{"compound": "HfZrSn2S8", "space_group": "Pm", "system": "+1% biaxial strain in the (001) plane", "method": "PBE+D3(BJ)", "conduction-band effective mass [m₀]": 0.78}
{"compound": "trigonal Al2AsGaP2", "space_group": "P3m1, trigonal", "system": "ε_biax = -1.5% in the (10-10) plane", "method": "TASK", "calculated band gap Eg [eV]": 1.96}
{"compound": "rhombohedral AlGaN2", "space_group": "R3m, rhombohedral", "method": "GW (G₀W₀@PBE)", "calculated band gap Eg [eV]": 3.86}
{"compound": "Cr2WMoN4", "space_group": "Pmm2", "system": "-0.75% biaxial strain in the (001) plane", "method": "r2SCAN", "net magnetic moment μ [μ_B/atom]": 0.45}
{"compound": "Mn3Sb", "space_group": "Pm-3m", "method": "PBE", "largest local magnetic moment (spin contribution) [μ_B]": 1.969, "GH [GPa]": 91.74, "aggregate Young's modulus Y (VRH) [GPa]": 233.7, "C11 [GPa]": 261.8, "C12 [GPa]": 127.3, "C44 [GPa]": 112.9}
{"compound": "MnCl2", "space_group": "C2/m", "system": "+2% uniaxial strain along [100]", "method": "rev-vdW-DF2", "net magnetic moment μ [μ_B/atom]": 0.00}
{"compound": "rhombohedral C5Ge2Si6Sn", "space_group": "R3m, rhombohedral", "method": "GFN1-xTB (tight binding)", "D(E) averaged from about 0.4 eV below to about 0.4 eV above EF [states/eV per atom]": 0.120}
{"compound": "hexagonal BrCo2P", "space_group": "P-6m2, hexagonal", "system": "-1.5% (0001) biaxial strain, out-of-plane dimension fixed", "method": "PBEsol", "softest optical mode frequency at q = 0 (negative if unstable) [cm-1]": 57.96}
{"compound": "tetragonal O6Sr2TiZr", "space_group": "I4/m, tetragonal", "method": "LAK", "calculated band gap Eg [eV]": 3.33}
{"compound": "CrSi2-type Ge2Ta", "system": "ε_biax = -4.5% in the (10-10) plane", "method": "r2SCAN", "cell volume per atom [Å3/atom]": 15.1, "observed": "unstrained Ge2Ta (P6222): volume 15.79 Å³/atom (diffraction)"}
{"compound": "GaInO2", "system": "ultrathin sheet", "method": "r2SCAN", "remark": "doubtful: it includes the strain energy of another functional's geometry", "E_form [eV atom⁻¹]": -1.33}
{"compound": "Ba2O3", "space_group": "I41md", "method": "PBE", "E_form [eV atom⁻¹]": -2.06}
{"compound": "L10 NiFe", "space_group": "P4/mmm", "system": "+2.4% biaxial strain in the (001) plane", "method": "PBEsol", "calculated band gap Eg [eV]": 0.00}
{"compound": "trigonal HgSTeZn", "space_group": "P3m1, trigonal", "system": "+1.5% (0001) biaxial strain, out-of-plane dimension fixed", "method": "Stillinger-Weber (force field)", "strain energy [meV atom⁻¹]": 5.232, "half-trace of the in-plane stress tensor (compression negative) [GPa]": 2.005}
{"compound": "monoclinic O3PbSe", "space_group": "P21/m, monoclinic", "method": "r2SCAN+rVV10", "cell volume per atom [Å3/atom]": 15.5, "observed": "volume 15.93 Å³/atom (diffraction)"}
{"compound": "tetragonal Cd3Cu3P4", "space_group": "P-42m, tetragonal", "system": "at p = 4 GPa", "method": "PBE", "cell parameter a [Å]": 5.770, "unit-cell parameter c [Å]": 5.656, "volumetric mass density [g/cm³]": 5.748, "avg. NN distance rNN [Å]": 2.426, "distance from copper to the closest atom in its first coordination shell [Å]": 2.325, "longest Cu bond length in the first coordination shell [Å]": 2.331}
{"compound": "trigonal AgAuCuSn", "space_group": "P3m1, trigonal", "system": "ε_biax = -2% in the (0001) plane", "method": "LDA", "D(E) averaged from about 0.2 eV below to about 0.2 eV above EF [states/eV per atom]": 0.413, "average Fermi velocity [10⁵ m/s]": 9.004}
{"compound": "hexagonal MoReSe4", "space_group": "P-6m2, hexagonal", "method": "r2SCAN", "D(E) averaged from about 0.2 eV below to about 0.2 eV above EF [states/eV per atom]": 0.530}
{"compound": "orthorhombic GeSi2", "space_group": "Imm2, orthorhombic", "system": "+1.6% (001) biaxial strain, out-of-plane dimension fixed", "method": "LDA", "softest optical mode frequency at q = 0 (negative if unstable) [cm-1]": 106.9}
{"compound": "orthorhombic O6Pb2TiZr", "space_group": "Pmm2, orthorhombic", "system": "ε_biax = -0.8% in the (001) plane", "method": "WC", "remark": "doubtful", "mh* (harmonic average over directions) [m₀]": 0.499}
{"compound": "monoclinic Bi2CuSn", "space_group": "Pm, monoclinic", "method": "PBEsol", "remark": "doubtful", "average Fermi velocity [10⁵ m/s]": 8.610}
{"compound": "TaWS2Se2", "space_group": "P3m1", "system": "+3% biaxial strain in the (0001) plane", "method": "PBE+D3(BJ)", "cell volume per atom [Å3/atom]": 20.3}
{"compound": "rhombohedral S8Sn3Ti", "space_group": "R-3m, rhombohedral", "system": "ε_biax = +0.75% in the (0001) plane", "method": "SevenNet-l3i5 (machine-learned potential)", "cell volume per atom [Å3/atom]": 23.8}
{"compound": "tetragonal AlGaInN3", "space_group": "I4mm, tetragonal", "system": "constrained to the ScInGaN3 lattice", "method": "rSCAN", "calculated band gap Eg [eV]": 0.80}